DFT results

Crystal	Space group	Theory	Remark	Result	measured
Sb/amorphous SiO$_2$	-	r2SCAN	a learned potential made the glass	effective work function 4.09 eV; separated-electrode WF 4.20 eV; unrelaxed W$_{sep}$ 0.027 J m-2	-
HfW$_2$GaC$_2$ (hafnium tungsten gallium carbide)	P6$_3$/mmc, No. 194	r2SCAN	-	net magnetic moment μ 0.0 μB/atom	-
SiO$_2$(101) (P4$_1$2$_1$2) deposited on tetragonal AgGaS$_2$(110)	-	r2SCAN+rVV10	-	separation work 1.75 J m-2; shortest interfacial contact distance 1.82 angstrom; interface dipole Δ 1.78 eV	-
cubic Co$_2$FeAl(100) deposited on orthorhombic CaCl$_2$(010)	-	r2SCAN+rVV10	-	shortest interfacial contact distance 2.33 angstrom; interface dipole Δ -0.432 eV	-
delafossite CuGaO$_2$	R$\bar{3}$m, No. 166	r2SCAN	-	bulk elastic modulus 175 GPa	bulk modulus 202 GPa (delafossite, powder)
tetragonal ZnGa$_2$S$_4$(100) deposited on cubic ZnS(100)	-	r2SCAN+rVV10	-	separation work 1.89 J m-2; shortest interfacial contact distance 2.23 angstrom; interface dipole Δ -0.580 eV	-
Mo/AlGaAs$_2$(001) metal-semiconductor junction	-	r2SCAN with HSE06 band edges	this method failed a lab check: a barrier's change between two contacts on one III–V crystal; this method failed a lab check: a barrier's change between two nitrides or other such compounds on Si or Ge	barrier height Φ$_{Bn}$ 0.975 eV; barrier height Φ$_{Bp}$ 0.764 eV	-
cubic BAs(110) covered by cubic PtAl(110)	-	r2SCAN+rVV10 with HSE06 band edges	this method failed a lab check: a barrier's change between two metals on one substrate	barrier height Φ$_{Bn}$ 1.66 eV; barrier height Φ$_{Bp}$ 0.0981 eV	-